First-principles data

r²SCAN run on Ra3Si6O9N4 (space group P3) finished: elastic shear modulus = 55 GPa, elastic modulus = 139 GPa
HSE run on Y4C2F (space group Imma) finished: calculated VBM–CBM gap = 0.00 eV
r2SCAN+rVV10 run on AcAs (space group Fm-3m) finished: K0 = 66 GPa
r²SCAN run on Sc2Mo (space group P4/nmm) (remark: the magnetic order is undecided) finished: maximum atomic magnetic moment μ_max = 0.40 μB, saturation magnetisation μ_0M_s = 0.11 T, abs((N_↑ − N_↓)/(N_↑ + N_↓)) at EF = 23 %, energy of the lowest non-ferromagnetic order relative to the ferromagnetic state = 2 meV per magnetic atom
an optimally tuned hybrid (PBE-based, with a spin-orbit correction) run on TiW2O8 (space group C2/m) finished: excess of the minimum direct energy gap over Eg as predicted by the optimally tuned hybrid = 0.02 eV
r²SCAN run on Li6MgPb2 (space group P-3m1) finished: V/N = 18.7 Å^3/atom
r2SCAN+rVV10 run on TlSn2Te3 (space group Immm) finished: a-axis plasma energy ħω_p = 3.35 eV, b-axis plasma energy ħω_p = 5.27 eV, unscreened plasma frequency along c = 3.50 eV, largest plasma energy ħω_p along any direction = 5.27 eV
r2SCAN+rVV10 run on Ta2Mo2O11(0001) slab (space group R-3m) finished: surface energy γ = 0.26 J/m2
r²SCAN run on CaIrSn (space group Pnma) finished: calculated VBM–CBM gap = 0.00 eV
r²SCAN run on Sc2Mg3Ni2 (space group Cmmm), (111) surface, no spin finished: work function = 3.80 eV
r²SCAN run on Zr6MnBi2 (space group P-62m) finished: maximum atomic magnetic moment μ_max = 3.02 μB, saturation magnetisation μ_0M_s = 0.00 T, abs((N_↑ − N_↓)/(N_↑ + N_↓)) at EF = 0.00 %, energy of the lowest non-ferromagnetic order relative to the ferromagnetic state = -15 meV per magnetic atom
r2SCAN+rVV10 run on Tb5BiTe5(101) slab (space group C2/m) finished: work function = 3.51 eV
r²SCAN run on CuHg2AlS4 (space group I-4) finished: D_calc = 5.91 g/cc, decomposition energy ΔEd (compound minus competing phases) = 17 meV per atom, E_coh = 3.11 eV atom⁻¹
anisotropic Eliashberg theory in r2SCAN run on Mg2Cd5In5 (space group C2/m) finished: anisotropic Eliashberg Tc (r2SCAN) = 2.1 K
GGA-PBEsol run on MgTiIn2(211) slab (space group P4/mmm) finished: surface energy γ = 1.11 J/m2
Boltzmann equation in the hybrid HSE06, with N's mass set to 56 run on AgHf4N3 (space group R-3m), temperature: 300, mass of: N, mass: 56.0 (remark: without scattering by electrons; metallic, and in good metals electrons carry most of the heat; the lattice part leaves out scattering by electrons, so may be too high) finished: HSE06 phonon thermal conductivity in the b direction at room temperature from Boltzmann transport theory with one element's mass artificially altered = 6.51 W/m·K, c-axis κL at room temperature (HSE06, phonon BTE, one element's mass modified) = 2.32 W/m·K
r²SCAN run on CsSmO2 (space group P63/mmc) finished: largest principal value of the r2SCAN BTE lattice thermal conductivity tensor at room temperature = 7.05 W/m·K
r²SCAN run on Fe5Pd7 (space group C2/m), (311) surface finished: surface energy γ = 1.65 J/m2
r2SCAN, with independent particles run on MnCo (space group R-3m) finished: thin-film extinction coefficient (k) at λ = 193 nm = 1.89, film RI at 193 nm = 1.01, film thickness required to reach an optical density of 3 at 193 nm = 60 nm
r²SCAN run on EuGd2Se4 (space group I-42d) (remark: the magnetic order is undecided) finished: magnetic moment = 0.00 μB/atom
Boltzmann equation in r2SCAN run on Pr4Mg5Ge6 (space group Cmc21) finished: Wigner coherence term as a fraction of the total lattice thermal conductivity at room temperature (r2SCAN, Boltzmann transport) = 5.63 %, r2SCAN average phonon linewidth-to-frequency ratio at room temperature = 1.2 %
Boltzmann equation in r2SCAN run on La2SiP (space group C2/m), temperature: 300 finished: r2SCAN average phonon linewidth-to-frequency ratio at room temperature = 0.9 %, r2SCAN coherence fraction κC/(κP + κC) at room temperature = 0.85 %
r²SCAN run on NaMnAs (space group P4/nmm) finished: V/N = 20.5 Å^3/atom; vs experimental value: volume = 20.87 Å³/atom (diffraction)
the bands' velocities (r2SCAN, with PBEsol's spin-orbit correction) run on Zr5CdPb3 (space group P63/mcm) finished: ωp (r2SCAN + SOC correction, if any) = 2.52 eV
r²SCAN run on PdCu5Al2(120) slab (space group Pbam) finished: surface energy γ = 1.72 J/m2
Boltzmann equation in r2SCAN run on ilmenite CdTiO3 finished: Wigner coherence term as a fraction of the total lattice thermal conductivity at room temperature (r2SCAN, Boltzmann transport) = 6.77 %, κL,max/κL,min at room temperature (r2SCAN, BTE) = 1.16, smallest eigenvalue of the κL tensor at room temperature (r2SCAN-BTE) = 5.57 W/m·K, average relative linewidth ⟨Γ/ω⟩ at room temperature from the r2SCAN phonon Boltzmann equation = 2.88 %, r2SCAN direction-averaged lattice thermal conductivity κL at room temperature = 6.2 W/m·K
r²SCAN run on Mg4CuIn (space group C2/c) finished: magnetic moment = 0.00 μB/atom
a calculation of effective masses (r2SCAN on HSE06's structure, without spin-orbit coupling) run on AlNbO4 (space group Cmmm) finished: absolute CBM offset between spin channels = 0.00 eV, energy separation to the next conduction band at the CBM = 1.82 eV, smallest energy separation to the next band among states near the valence band maximum = 0.45 eV, hole effective mass in the lightest direction = 1.62 m_0, largest principal effective mass of holes = 1.75 m_0, magnitude of the exchange splitting of the valence band edge = 0.00 eV
r²SCAN run on Sc5P4S (space group I4/m) finished: magnetic moment = 0.00 μB/atom
r²SCAN run on Er4Ni3Ga (space group Pmm2) finished: E_f = -0.51 eV atom⁻¹
r2SCAN with the gap of VASP's r2SCAN, with independent particles run on ZnInGeAs3 (space group I-42d), gap: own, wavelength: 365, period: 100, width: 30, height: 150 finished: film RI at 365 nm = 3.77, thin-film extinction coefficient (k) at λ = 365 nm = 1.66
r2SCAN+rVV10 run on Y2In2Se5 (space group P3m1) finished: D_calc = 5.34 g/cc, decomposition energy ΔEd (compound minus competing phases) = 124 meV per atom, E_coh = 4.44 eV atom⁻¹